Simulation summary

We ran r2SCAN on InI (space group Cmcm) and found that its cell length a is 4.881 Å, its lattice parameter b is 12.89 Å, its c lattice constant is 4.819 Å, its theoretical density is 5.296 g/cm^3, its mean nearest-neighbour (NN) spacing is 3.222 Å and its shortest interatomic distance d_min is 3.222 Å. Measurements on InI (Cmcm) find a = 4.75, b = 12.76, c = 4.91 Å (diffraction, on the paper's own axes) and a density of 5.3 g/cm³. We ran PBE on MoRu (space group P-6m2) and found that its cell length a is 2.765 Å and its c lattice constant is 4.447 Å. We ran PBEsol on RuCoSi2 (space group P21) and found that its cell length a is 4.561 Å, its lattice parameter b is 4.560 Å, its c lattice constant is 4.567 Å, its theoretical density is 7.559 g/cm^3, its mean nearest-neighbour (NN) spacing is 2.324 Å and its conventional unit cell angle β is 90.20 deg. We ran PBEsol on HfSiC2 (space group P3m1) and found that its cell length a is 3.291 Å, its c lattice constant is 11.05 Å, its theoretical density is 7.389 g/cm^3, its mean nearest-neighbour (NN) spacing is 1.980 Å and its shortest interatomic distance d_min is 1.882 Å. We ran PBE on niobium-site tantalum (Ta_Nb) in Nb2C (space group P-3m1) (1 in 18) and found that its cell length a is 3.134 Å, its c lattice constant is 4.986 Å, its average distance from the dopant site to its 3 nearest neighbors is 2.195 Å and its relative change in volume per atom is -0.060 %. When SrTiO3 (space group R3m) is calculated with PBE, the cell length a is 5.582 Å, the c lattice constant is 6.858 Å, the theoretical density is 4.939 g/cm^3, the mean nearest-neighbour (NN) spacing is 2.063 Å and the average nearest-neighbor distance around Sr (CN = 12) is 2.796 Å. In experiments on SrTiO3 (cubic, Pm-3m), the density is 5.1 g/cm³ (298 K). We ran PBEsol on Al4N3F3 (space group C2) and found that its cell length a is 9.390 Å, its lattice parameter b is 4.603 Å, its c lattice constant is 5.215 Å, its theoretical density is 3.528 g/cm^3, its mean nearest-neighbour (NN) spacing is 1.875 Å and its conventional unit cell angle β is 120.2 deg. When bismuth-site titanium (Ti_Bi) in LuBi2O4Cl (space group P4/mmm) (12.5% Ti) is calculated with PBE, the cell length a is 3.837 Å, the c lattice constant is 8.968 Å, the average distance from the dopant site to its 4 nearest neighbors is 1.938 Å and the relative change in volume per atom is -1.583 %. When carbon-site boron (B_C) (site 3 of 4) in VSi3C4 (space group P3m1) (1 in 16) is calculated with PBEsol, the cell length a is 3.121 Å, the c lattice constant is 10.20 Å, the average distance from the dopant site to its 4 nearest neighbors is 1.932 Å and the relative change in volume per atom is 0.996 %. We ran PBE on YAlO3 (space group R-3c) and found that its cell length a is 5.312 Å, its c lattice constant is 12.77 Å, its theoretical density is 5.235 g/cm^3, its mean nearest-neighbour (NN) spacing is 1.978 Å and its shortest interatomic distance d_min is 1.911 Å. Measurements on YAlO3 (perovskite, Pnma) find a density of 5.35 g/cm³ (from unit-cell volume). We ran PBE on silicon-site arsenic (As_Si) in A15 V3Si (space group Pm-3n) (25% As) and found that its cell length a is 4.712 Å, its average distance from the dopant site to its 12 nearest neighbors is 2.662 Å and its relative change in volume per atom is 0.582 %. We ran LDA on Al5GaAs2Sb4 (space group C2) and found that its cell length a is 5.962 Å, its lattice parameter b is 17.88 Å and its c lattice constant is 5.961 Å. When oxygen-site fluorine (F_O) (site 2 of 8) in Mg3Zn5O8 (space group Pm) (1 in 16) is calculated with PBEsol, the cell length a is 7.697 Å, the lattice parameter b is 3.278 Å, the c lattice constant is 7.695 Å, the average distance from the dopant site to its 4 nearest neighbors is 2.175 Å and the relative change in volume per atom is 2.031 %. We ran r2SCAN on silver-site cadmium (Cd_Ag) (13-fold site) in Ag2NiSn (space group P4/nmm) (6.25% Cd) and found that its cell length a is 4.259 Å, its c lattice constant is 7.377 Å, its average distance from the dopant site to its 13 nearest neighbors is 2.929 Å and its relative change in volume per atom is 0.712 %. When aluminum-site silicon (Si_Al) in FeAl (space group Pm-3m) (1 in 16) is calculated with PBE, the cell length a is 2.876 Å, the average distance from the dopant site to its 8 nearest neighbors is 2.397 Å and the relative change in volume per atom is -0.655 %. When O substituting for N in GaAl3N4 (space group P-43m) (1 in 16) is calculated with PBEsol, the cell length a is 4.413 Å, the average distance from the dopant site to its 4 nearest neighbors is 1.983 Å and the relative change in volume per atom is 0.396 %.